{"compound": "ordered Na₀.₂₅Li₁.₇₅O", "space_group": "No. 215", "method": "PBE", "enthalpy of formation [eV per atom]": -1.7}
{"compound": "TaNiSi", "space_group": "No. 216", "method": "LDA", "enthalpy of formation [eV per atom]": -0.4}
{"compound": "Sr₂ZrPbO₆", "space_group": "No. 123", "method": "LDA", "enthalpy of formation [eV per atom]": -2.9}
{"compound": "LiOsCa₂O₆", "space_group": "No. 225", "method": "PBE", "enthalpy of formation [eV per atom]": -2.0}
{"compound": "W₃TiS₆Se₂", "space_group": "No. 156", "method": "PBE", "remark": "doubtful: it includes the strain energy of another functional's geometry", "enthalpy of formation [eV per atom]": -0.8}
{"compound": "β-indium monoselenide", "method": "r²SCAN+D3(BJ)", "remark": "doubtful: it includes the strain energy of another functional's geometry", "enthalpy of formation [eV per atom]": -0.7, "experiment": "InSe (R3m): formation enthalpy = -118 kJ/mol (at 298 K)"}
{"compound": "NbMo₃S₈", "space_group": "No. 25", "method": "PBE+D3(BJ)", "enthalpy of formation [eV per atom]": -1.0}
{"compound": "TbPrNi₂Zn", "space_group": "No. 12", "method": "PBE", "enthalpy of formation [eV per atom]": -0.4}
{"compound": "Ca4In2Mn2O11", "space_group": "P4/mmm", "method": "r2SCAN", "remark": "not the ground state; doubtful: it includes the strain energy of another functional's geometry", "enthalpy of formation [eV per atom]": -2.3}
{"compound": "Y₂CoAg", "space_group": "No. 123", "method": "r2SCAN", "remark": "doubtful: it includes the strain energy of another functional's geometry", "enthalpy of formation [eV per atom]": -0.2}
{"compound": "WReS₄", "system": "freestanding sheet", "method": "MS2", "remark": "doubtful: it includes the strain energy of another functional's geometry", "enthalpy of formation [eV per atom]": -0.5}
{"compound": "FeNi₂B₃", "space_group": "No. 12", "method": "PBE", "enthalpy of formation [eV per atom]": -0.3}
{"compound": "Hf₃NbO₈", "space_group": "No. 10", "method": "MACE-MPA-0 (machine-learned potential)", "enthalpy of formation [eV per atom]": -3.4}
{"compound": "ordered GaTe₀.₅Se₀.₂₅S₀.₂₅", "space_group": "No. 156", "method": "SevenNet-l3i5+D3(BJ) (machine-learned potential)", "enthalpy of formation [eV per atom]": -0.4}
{"compound": "CdPbAs2", "space_group": "Aem2", "method": "LDA", "remark": "doubtful: it includes the strain energy of another functional's geometry", "enthalpy of formation [eV per atom]": 0.1}
{"compound": "ordered InSe₀.₅S₀.₅", "space_group": "No. 164", "method": "LDA", "enthalpy of formation [eV per atom]": -0.6}